Computed values

SrCaIr4Ge4 (space group Cmmm) (+1% biaxial strain in the (001) plane) was studied in SCAN, where its average DOS within approximately ±0.2 eV of the Fermi level equals 0.245 states/eV per atom, its E(ε) − E(0) equals 2.795 meV atom⁻¹ and its avg. in-plane stress (+ = tension) equals 2.458 GPa. h-GaTe was studied in evGW0@r2SCAN, where its calculated lowest direct bandgap equals 1.770 eV. In experiments on GaTe (P63/mmc), the smallest direct gap is 1.45 eV (film, optical transmission). Within r2SCAN+D3(BJ), NbMoSi4 (space group C2/m, monoclinic) is found to have an average DOS within approximately ±0.2 eV of the Fermi level of 0.262 states/eV per atom. Within PBEsol, zinc-blende ZnS (space group F-43m, cubic) is found to have a calculated lowest direct bandgap of 2.087 eV. In experiments on ZnS (F-43m), the band gap is 3.6 eV (sphalerite).